First-principles data

Q: What does r2SCAN+rVV10 give for AlB2-type TaB<sub>2</sub> (space group P6/mmm, hexagonal)?
A: The formation energy from the elements is -0.70 eV per atom.
Experiment gives TaB2 (P6/mmm) a formation enthalpy of -51.7 kcal/mol, or -0.747 eV/atom (298 K).

Q: What does PBE0 give for covellite CuS (space group P6<sub>3</sub>/mmc, hexagonal)?
A: The volume per atom is 17.1 A^3/atom.
Experimentally, it has a volume of 17.01 Å³/atom (diffraction).

Q: What does MACE-MPA-0 (a learned potential that was trained on PBE), at its own relaxed structure and not DFT's give for the cadmium oxide CdO (space group Fm-3m, cubic)?
A: The volume per atom is 13.6 A^3/atom.
In experiments on CdO (Fm-3m), the volume is 12.95 Å³/atom (diffraction).

Task: estimate the optB86b-vdW result for CuAu-I-type PtMn.
Answer: spin moment of manganese 3.62 Bohr magnetons
In the lab, it shows an ordered moment of 4.3 μB (for Mn, at room temperature).